Calculations on CuAl [No. 123] (+1.5% biaxial strain in the (001) plane) with PBEsol yield a cell volume per atom of 13 Å³ per atom. As measured, unstrained CuAl (C2/m) has a volume of 14.03 Å³/atom (diffraction).
Calculations on GaAl2NSb2 [No. 156] with PBE (remark: doubtful: the cell isn't fully relaxed) yield an enthalpy of formation of 0.1 eV atom⁻¹.
Calculations on Al3NiCoIr [No. 99] with PET-OMat-S (machine-learned potential) yield a cell volume per atom of 12 Å³ per atom.
Calculations on Lu2Ge2O5 [No. 164] (at 4.5 GPa) with PBE (remark: doubtful) yield a cell volume per atom of 14 Å³ per atom.
With MACE-MPA-0 (machine-learned potential), we obtain for SrPbTi2O6 [I4mm] a cell volume per atom of 13 Å³ per atom.
Calculations on Ta2O5 [No. 65] (+0.5% biaxial strain in the (100) plane) with PBE+rVV10L (remark: doubtful) yield an effective mass of electrons of 0.41 m0.
Calculations on Al2Co2Hf [No. 57] with PBE yield an enthalpy of formation of -0.5 eV atom⁻¹.
Calculations on MoWNb2S8 [No. 25] (+1% biaxial strain in the (010) plane) with r²SCAN+D3(BJ) yield a longest W bond length in the first coordination shell of 2.428 Å and an ε⊥ (normal to the (010) plane) of -0.234 %.
Calculations on α-Li3N with r2SCAN (remark: without LO-TO splitting) yield a maximum zone-center phonon frequency (no LO-TO splitting) of 681 1/cm.
With optB88-vdW, we obtain for SiGe [No. 166] a Hill-averaged shear modulus GH of 55.44 GPa, a Hill-averaged Young's modulus of 132.0 GPa, a second-order elastic constant C11 of 152.6 GPa, a second-order elastic constant C12 of 35.02 GPa and a second-order elastic constant C13 of 26.35 GPa.
With PBEsol, we obtain for Al2YLuO6 [No. 155] (+0.5% biaxial strain in the (10-10) plane) (remark: doubtful: the cells may differ in a second way, such as a distortion that only some of them made, so their differences needn't come from the stated change) a density of 6.864 g/cc, an average nearest-neighbor distance ⟨dNN⟩ of 1.948 Å, a shortest Al nearest-neighbour distance of 1.873 Å, a longest Al bond length in the first coordination shell of 1.903 Å and an ε⊥ (normal to the (10-10) plane) of -0.513 %.
Calculations on Mn [No. 225] with PBEsol yield a density of 8.815 g/cc, an average nearest-neighbor distance ⟨dNN⟩ of 2.446 Å, an a-axis lattice constant of 3.459 Å and a shortest Mn nearest-neighbor distance of 2.446 Å. In the lab, Mn (cubic (complex), I-43m) shows a density of 7.44 g/cm³ (295 K).
With PBE+D4, we obtain for Hg2PCl [No. 156] an enthalpy of formation of -0.1 eV atom⁻¹.
With MACE-MPA-0 (machine-learned potential), we obtain for Zr2BiKO6 [No. 12] (+0.75% biaxial strain in the (010) plane) a cell volume per atom of 19 Å³ per atom.
Calculations on SnCuAg2 [No. 11] with PET-OMAD-S (machine-learned potential) yield a Hill-averaged shear modulus GH of 27.67 GPa and a Hill-averaged Young's modulus of 76.01 GPa.
With r2SCAN, we obtain for Nb4TaN5 [No. 8] (-2% uniaxial strain along [001]) an a-axis lattice constant of 7.727 Å, a b of 2.963 Å, a cell length c of 9.836 Å, a density of 9.635 g/cc, an average nearest-neighbor distance ⟨dNN⟩ of 2.190 Å and a shortest N nearest-neighbour distance of 2.178 Å.
Calculations on MgO [No. 136] (-1% uniaxial strain along [001]) with PBE0@PBE yield a theoretical bandgap energy of 5.8 eV. When unstrained MgO (rock salt, Fm-3m) is measured, the band gap is 7.83 eV.
With PBEsol, we obtain for FeSb2 [I4/mcm] (-1% uniaxial strain along [001]) a cell volume per atom of 19 Å³ per atom. Experiment gives unstrained FeSb2 (Pnnm) a volume of 20.32 Å³/atom (diffraction).
With PBE+D3(BJ), we obtain for Mo3WS8 [No. 187] (-0.75% uniaxial strain along [11-20]) an average transverse strain of 0.127 %.
Calculations on tetragonal TiPbO3 [No. 99] (-1.6% uniaxial strain along [001]) with PBE yield a frequency of the lowest Γ-point optical mode (negative values denote imaginary frequencies) of 95.69 1/cm, a direction-averaged optical dielectric constant of 6.233, a n∞ (orientational average) of 2.497 and a ne − no of -0.076. In the lab, unstrained TiPbO3 (P4mm) shows an electronic permittivity of 7 (300 K) and a refractive index of 2.668 (ceramic, at 633 nm, 300 K, ellipsometry).
With BLYP, we obtain for Al2BN3 [P63mc] a theoretical bandgap energy of 4.4 eV.
With rVV10, we obtain for MoWS2Te2 [No. 187] a cell volume per atom of 22 Å³ per atom.
Calculations on Sc2Te2ClI [No. 156] with optB88-vdW yield a hole conductivity effective mass (directional harmonic mean) of 0.658 m0.
Calculations on NiCoMn2 [No. 47] with r2SCAN yield a magnetic moment of 0.3 Bohr magnetons per atom.
Calculations on rock-salt LaS with PBE yield a bulk modulus of 83 GPa. When LaS (Fm-3m) is measured, the bulk modulus is 89 GPa.
Calculations on ferberite (WFeO4) (spins ferromagnetic) with r2SCAN yield a magnetic moment of 0.7 Bohr magnetons per atom.
With SevenNet-l3i5 (machine-learned potential), we obtain for AuLa [No. 63] (at 1 GPa) a cell volume per atom of 28 Å³ per atom.
With CHGNet 0.3.0+D3(BJ) (machine-learned potential), we obtain for SnGa2CdO6 [No. 164] (-2% biaxial strain in the (0001) plane) a cell volume per atom of 12 Å³ per atom.
Calculations on AlAgO2 [No. 33] (+1.2% biaxial strain in the (010) plane) with PBEsol yield a longest Ag bond length in the first coordination shell of 2.496 Å and an ε⊥ (normal to the (010) plane) of -1.345 %.
Calculations on Sr2AgCrO4 [P4/mmm] with PET-OMat-S (machine-learned potential) (remark: not the ground state) yield a Hill-averaged shear modulus GH of 53.47 GPa, a Hill-averaged Young's modulus of 135.4 GPa, a second-order elastic constant C11 of 247.2 GPa, a second-order elastic constant C12 of 103.2 GPa, a second-order elastic constant C13 of 24.62 GPa and a second-order elastic constant C33 of 138.0 GPa.
With MACE-MPA-0 (machine-learned potential), we obtain for Mo2NbSi6 [No. 21] a bulk modulus of 248 GPa.
With PBEsol, we obtain for NiPdCoFe [No. 47] a cell volume per atom of 12 Å³ per atom.